## Hf<sub>3</sub>Pt (space group Cmcm)
DFT-PBEsol results
unit-cell parameter a: 3.243 Å
lattice parameter b: 10.84 Å
cell length c: 9.124 Å
mass density: 15.13 g/cm³
avg. NN distance r<sub>NN</sub>: 2.714 Å

## Pt<sub>2</sub>AuCu<sub>2</sub>Pd<sub>3</sub> (space group C2/m)
DFT-r2SCAN results
unit-cell parameter a: 7.752 Å
lattice parameter b: 7.799 Å
cell length c: 5.442 Å
mass density: 14.65 g/cm³
avg. NN distance r<sub>NN</sub>: 2.721 Å
conventional-cell β: 134.6 deg

## NpNi2Si2 (space group I4/mmm), +0.75% biaxial strain in the (110) plane
DFT-PBEsol results
unit-cell parameter a: 3.868 Å
avg. NN distance r<sub>NN</sub>: 2.425 Å
maximum first-shell Si–neighbour separation r<sub>max</sub>: 2.393 Å
lattice strain perpendicular to the (110) planes: -0.740 %
experiment: unstrained NpNi2Si2 (ThCr2Si2 type, I4/mmm): a = 3.935, c = 9.466 Å

## Sr3Ru2O7 (space group I4/mmm), -1.6% biaxial strain in the (001) plane
DFT-r2SCAN results
unit-cell parameter a: 3.881 Å
cell length c: 20.56 Å
mass density: 6.188 g/cm³
avg. NN distance r<sub>NN</sub>: 2.112 Å
distance from oxygen to the closest atom in its first coordination shell: 1.941 Å
maximum first-shell O–neighbour separation r<sub>max</sub>: 2.014 Å
experiment: unstrained Sr3Ru2O7 (I4/mmm): a = 3.88, c = 20.68 Å

## Cs4RbCuSb2 (space group R-3m), +1% uniaxial strain along [1-100]
DFT-HSE06 results
unit-cell parameter a: 6.518 Å
cell length c: 29.68 Å
mass density: 4.253 g/cm³
avg. NN distance r<sub>NN</sub>: 3.367 Å
distance from antimony to the closest atom in its first coordination shell: 2.521 Å
maximum first-shell Sb–neighbour separation r<sub>max</sub>: 2.521 Å

## Hf<sub>2</sub>Mn<sub>3</sub>Fe (space group R-3m)
DFT-PBEsol results
unit-cell parameter a: 4.817 Å
cell length c: 12.10 Å
mass density: 11.84 g/cm³
avg. NN distance r<sub>NN</sub>: 2.555 Å

## Gd<sub>3</sub>Si<sub>2</sub>P<sub>4</sub> (space group C2/c)
PBE+U results
unit-cell parameter a: 12.14 Å
lattice parameter b: 10.97 Å
cell length c: 5.831 Å
conventional-cell β: 92.00 deg

## InGaAl10N10As2 (space group P1), +1% uniaxial strain along [100]
DFT-r2SCAN results
unit-cell parameter a: 6.240 Å
lattice parameter b: 6.580 Å
cell length c: 8.578 Å
mass density: 4.108 g/cm³
avg. NN distance r<sub>NN</sub>: 1.939 Å
distance from indium to the closest atom in its first coordination shell: 2.184 Å

## Na<sub>2</sub>MnTeO<sub>6</sub> (space group R3), FM ordering
DFT-r2SCAN results
unit-cell parameter a: 5.108 Å
cell length c: 15.79 Å
mass density: 4.531 g/cm³
avg. NN distance r<sub>NN</sub>: 1.985 Å

## AgSn<sub>2</sub>Sb (space group R-3m), (0001) plane strained biaxially by -1.5%
DFT-r2SCAN results
unit-cell parameter a: 4.174 Å
cell length c: 20.72 Å
mass density: 7.439 g/cm³
avg. NN distance r<sub>NN</sub>: 2.931 Å
distance from silver to the closest atom in its first coordination shell: 2.895 Å
maximum first-shell Ag–neighbour separation r<sub>max</sub>: 2.895 Å

## LiLa<sub>2</sub>RuO<sub>6</sub> (space group P2<sub>1</sub>/c), (001) plane strained biaxially by +1.2%
DFT-r2SCAN results
unit-cell parameter a: 5.611 Å
lattice parameter b: 5.715 Å
cell length c: 9.576 Å
mass density: 6.426 g/cm³
avg. NN distance r<sub>NN</sub>: 2.060 Å
distance from lanthanum to the closest atom in its first coordination shell: 2.417 Å
experiment: LiLa2RuO6 (P21/c): a = 5.556, b = 5.598 Å (powder, 300 K, neutron diffraction, on the paper's own axes)

## KAlSe<sub>2</sub> (space group I4/mcm), (001) plane strained biaxially by +2.4%
DFT-HSE06 results
unit-cell parameter a: 8.315 Å
cell length c: 6.412 Å
mass density: 3.357 g/cm³
avg. NN distance r<sub>NN</sub>: 2.614 Å
distance from potassium to the closest atom in its first coordination shell: 3.206 Å
maximum first-shell K–neighbour separation r<sub>max</sub>: 3.534 Å